compound  space group  case  theory  result  experiment
antifluorite K2SnCl6  -  -  r2SCAN  volume 27.8 Å³/atom  volume = 27.64 Å³/atom (diffraction)
ordered Ge0.5Si0.5O2  C2/c, no. 15  -  PBEsol  formation energy -2.25 eV/atom  -
ordered NbSb0.25As0.25P0.5  Pc, no. 7  -  PBE  theoretical band gap 0.00 eV  -
YSc2GaN4  I4/mmm  -  r2SCAN  formation energy -1.51 eV/atom  -
PbSnSSe  Amm2  -  r²SCAN+rVV10  electron effective mass 0.21 m_e  -
wurtzite-derived beta-CuGaO2  -  ε_biax = -0.5% in the (100) plane  r2SCAN  theoretical band gap 0.32 eV  unstrained CuGaO2 (Pna21): band gap = 1.47 eV (powder, diffuse reflectance absorption edge)
AgCrSeTe  R3m  +3% biaxial strain in the (0001) plane  r2SCAN  magnetic moment 0.75 μB/atom  -
Ta  Im-3m, no. 229  -  AM05  density of states within about 0.2 eV of the Fermi level 1.295 states/eV per atom; mean Fermi velocity 6.144 10⁵ m/s  -